First-principles data

Within HSE06@PBE, SiGe in R-3m is found to have a theoretical band gap of 1.0 eV. In the lab, Si0.5Ge0.5 (alloy, amorphous) shows an optical gap of 1.45 eV (film, hydrogenated a-Si,Ge:H, about 50 at.% Ge, glow discharge, Tauc plot). Within SevenNet-l3i5 (machine-learned potential), a neutral As vacancy (site 6 of 7) in Ga4Al3As7 in R3m (56-atom cell, from the pure elements) is found to have a defect formation enthalpy ΔHf of 3.6 eV. Neutral V_Hf (next to 6 N) in Hf4CN3 in Pm-3m (32-atom cell, from the pure elements) was studied in DFT-PBE (remark: doubtful), where its defect formation enthalpy ΔHf equals 2.3 eV. Within DFT-PBEsol, neutral C_i in intermetallic MoIr in R-3m (32-atom cell) is found to have a displacement d_max of the most displaced host atom of 0.124 Å. Ir_Ru in half-Heusler TaRuSb (1 in 8) was studied in DFT-PBEsol (remark: doubtful), where its energy of substitution equals 0.3 eV. Within DFT-PBEsol, AlTaO4 (aluminum orthotantalate) in C2/m is found to have a lattice parameter a of 12.15 Å, a b lattice parameter of 3.782 Å and a unit-cell parameter c of 6.454 Å. When it is measured, a = 12.135, b = 3.776, c = 6.449 Å (database entry for the structure in Z. Anorg. Allg. Chem. 596, on the paper's own axes). Within DFT-PBE, intermetallic MoRuAl4 in Cmmm is found to have a lattice parameter a of 4.548 Å, a b lattice parameter of 8.532 Å, a unit-cell parameter c of 4.564 Å, a calculated density of 5.720 g/cm³, a mean nearest-neighbour distance of 2.646 Å and a closest atom–atom distance of 2.643 Å. Within HSE06@PBE, CsHgSbSe2S in Cmc2_1 is found to have a theoretical band gap of 1.6 eV. Within DFT-PBEsol, intermetallic LaY(10-10) surface in P6_3/mmc (12.7 Å film) (remark: doubtful: it includes the strain energy of another functional's geometry) is found to have a surface energy per unit area of 1.0 J/m^2. ordered Zr0.2Ti0.8N in I4/m was studied in DFT (LDA), where its D(E) averaged from about 0.4 eV below to about 0.4 eV above EF equals 0.407 states/eV per atom. The (11-20) face of indium gallium aluminum arsenide InGaAlAs3 in P3m1 (4.2 Å film) was studied in DFT (LDA), where its ionization potential equals 5.4 eV. SnCdSeTe(11-20) surface in R3m (4.3 Å film) was studied in r²SCAN+SOC, where its theoretical band gap equals 2.0 eV. A 2D sheet of BiSbS2I2 in Pmn2_1 (2 layers) was studied in PBE+D3, where its E_vac − E_CBM equals 4.2 eV. IrSi (iridium monosilicide) in P2_13 was studied in PET-MAD-S 1.6 (machine-learned potential), where its formation energy per atom equals -0.6 eV/atom. In experiments on IrSi (Pnma), the formation enthalpy is -134 kJ/mol (298 K). Within PBEsol+D3(BJ), the (10-10) surface of layered hexagonal AlN in P63/mmc (11.4 Å film) is found to have a theoretical lowest direct bandgap of 1.915 eV. As measured, AlN (F-43m) has a smallest direct gap of 5.93 eV (film, spectroscopic ellipsometry). Vanadium on the Mo site in tantalum molybdenum sulfide TaMoS4 in P-6m2 (under +1% of biaxial strain in the (0001) plane, 1 in 4) was studied in DFT-PBE, where its D(E) averaged from about 0.4 eV below to about 0.4 eV above EF equals 0.442 states/eV per atom. Within PBE+D3(BJ), the mercury aluminum indium telluride Hg2Al3InTe8 in C2 is found to have a conduction-band effective mass of 0.19 m0. Neutral V_Hg (site 1 of 2) in ordered Cd0.5Hg0.5Te in R3m (32-atom cell, from the pure elements) was studied in PBE+D3 (remark: doubtful: it includes the strain energy of another functional's geometry), where its defect formation enthalpy ΔHf equals 1.2 eV. ZrN (zirconium(III) nitride) in P6_3/mmc was studied in DFT-PBE, where its D(E) averaged from about 0.2 eV below to about 0.2 eV above EF equals 0.260 states/eV per atom. Within DFT-PBE, ZrWN2 in P-6m2 is found to have a D(E) averaged from about 0.4 eV below to about 0.4 eV above EF of 0.371 states/eV per atom. Within HSE06@PBE, the (11-20) face of Cs2O (dicesium oxide) in R-3m (4.3 Å film) is found to have an E_vac − E_CBM of 1.2 eV. As measured, Cs2O (R-3m) has an electron affinity of 0.6 eV (approximate). intermetallic KYAl8(010) surface in C2/m (4.3 Å film) was studied in DFT (LDA), where its work function equals 4.0 eV. hexagonal MnNiGe(11-20) surface (8.2 Å film) was studied in DFT-PBE, where its mean nearest-neighbour distance equals 2.442 Å, its film thickness measured between the outermost atomic centers equals 6.421 Å and its closest atom–atom distance equals 2.321 Å. Cr_W in a sheet of ordered Mo0.5W0.5Se2 (12.5% Cr) was studied in DFT-PBE (remark: doubtful), where its ionization potential equals 5.1 eV. The (11-20) face of lithium yttrium sulfide LiYS2 in R-3m (3.9 Å film) was studied in HSE06@PBE, where its theoretical band gap equals 4.2 eV. A 2D sheet of tin rhodium vanadium telluride Sn2RhVTe6 was studied in DFT (r2SCAN) (remark: doubtful: it includes the strain energy of another functional's geometry), where its formation energy per atom equals -0.3 eV/atom. Within DFT-PBEsol, neutral V_O (next to 1 Cu and 1 La) in strontium lanthanum copper oxide SrLaCuO4 in I4mm (35-atom cell) is found to have a D(E) averaged from about 0.4 eV below to about 0.4 eV above EF of 0.262 states/eV per atom. The (11-20) face of yttrium scandium gallium nitride Y2ScGaN4 in R3m (6.6 Å film) was studied in DFT-PBE, where its ionization potential equals 3.3 eV. TaNb3O10 in Pm was studied in SevenNet-0 (machine-learned potential), where its mixing energy relative to Ta2O5 and Nb2O5 in the Pbam structure equals 1.126 meV/atom. Within DFT-PBE, intermetallic W2Mo5(001) surface in C2/m (5.2 Å film) is found to have a surface energy per unit area of 3.2 J/m^2. rutile titanium(IV) oxide(100) surface in P4_2/mnm (7.0 Å film) was studied in WC (remark: doubtful: it includes the strain energy of another functional's geometry), where its surface energy per unit area equals 1.0 J/m^2. When TiO2 (rutile, P42/mnm) is measured, the mean surface energy is 2.2 J/m² (anhydrous surface). Within DFT-PBE, the (010) surface of In2GaP2As in Imm2 (6.1 Å film) (remark: doubtful: it includes the strain energy of another functional's geometry) is found to have a surface energy per unit area of 0.7 J/m^2.